First-principles data

Ti2Pt2Ni2InAl (space group P-4m2) by PBEsol → computed band gap 0.00 eV
Y$_{3}$Hg$_{2}$Ga (space group P4/mmm) by HSE06 → computed band gap 0.00 eV
ZrAs$_{2}$O$_{6}$F$_{2}$ (space group P-3m1), under 8 GPa by GW (G₀W₀@HSE06) → computed band gap 6.95 eV
In$_{2}$Ga$_{2}$As$_{3}$Sb (space group Amm2) by r2SCAN → computed band gap 0.00 eV
Ti$_{5}$W$_{3}$ (space group P4/mmm) by HSE06 → computed band gap 0.00 eV
LaAuInGe$_{2}$ (space group I-4m2), at the lattice parameters of LaAuAgGe$_{2}$ by r2SCAN → computed band gap 0.00 eV
L10 NiFe, strained +2.4% in shear between [001] and [100] by HISS (remark: doubtful: it relaxed to a cell whose proportions differ from the given one's by over 8%) → computed band gap 0.00 eV
KNa$_{2}$Sb (space group Fm-3m), (001) plane strained biaxially by +0.8% by GW (G₀W₀@PBE) → computed band gap 1.52 eV [experiment: KNa2Sb (cubic, AlCu2Mn type, Fm-3m): band gap 1.0 eV (p-type)]
LiTiTe2 (space group P-3m1), on the lattice of LiScTe2 by r2SCAN+SOC → computed band gap 0.00 eV
Cu$_{5}$Ag (space group P2/m) by r2SCAN → computed band gap 0.00 eV
Ba$_{3}$Se$_{2}$Te (space group P-3m1), at the lattice parameters of Pb$_{3}$Se$_{2}$Te by B3LYP+SOC → computed band gap 2.03 eV
W$_{2}$ZnO$_{4}$ (space group Fd-3m), (111) plane strained biaxially by -1.5% by HSE06 → computed band gap 0.00 eV
InVO$_{4}$ (space group I4$_{1}$/a) by LDA → computed band gap 1.58 eV
Ta$_{3}$Ir$_{4}$Cu (space group Pmmm) by r2SCAN+SOC → computed band gap 0.00 eV
AuInSTe (space group Cc) by HSE06 → computed band gap 2.72 eV
Li$_{6}$SbAs (space group P-6m2), superlattice with a 1 + 1 repeat by HSE06 → computed band gap 0.90 eV
ZrTi$_{3}$Pd$_{2}$ (space group Amm2) by HSE06 → computed band gap 0.00 eV
Sr2Sc2Si2O (space group I4/mmm), on the lattice of Ca2Sc2Si2O by r2SCAN → computed band gap 0.00 eV
AlTe (space group Fm-3m) by HSE06 → computed band gap 0.00 eV
TaNi$_{2}$Ga (space group Fm-3m) by HSE12s → computed band gap 0.00 eV
LiCu$_{3}$ (space group Pmm2) by HISS → computed band gap 0.00 eV
ZnCN$_{2}$ (space group C2/m) by HSE06 → computed band gap 3.42 eV [experiment: ZnCN2 (I-42d): band gap 4.32 eV (indirect gap)]
ScCu$_{2}$GaO$_{4}$ (space group P-3m1) by AM05 → computed band gap 1.03 eV
Sn2GeSi2 (space group R-3m) by HSE06 (remark: doubtful) → computed band gap 0.21 eV
NaAu (space group Fm-3m) by HSE06 → computed band gap 1.35 eV
InGa$_{4}$PBi$_{4}$ (space group R3m), at the lattice parameters of InGa$_{4}$PSb$_{4}$ by optB88-vdW → computed band gap 0.00 eV
LaAgCdP$_{2}$ (space group P3m1) by SCAN+rVV10 → computed band gap 0.93 eV
KSrHgBi (space group F-43m) by DD-PBE0 → computed band gap 0.90 eV
IrPt$_{5}$ (space group P2/m) by LDA → computed band gap 0.00 eV
TaNbAsP (space group Pc), (010) plane strained biaxially by +1.5%, remaining dimensions unchanged by PBEsol → computed band gap 0.00 eV
KAuO2 (space group Cmcm), +1.5% biaxial strain in the (001) plane by LDA → computed band gap 1.40 eV
HfZr2GeC4 (space group P3m1), on the lattice of HfZr2SiC4 by HSE06 → computed band gap 1.34 eV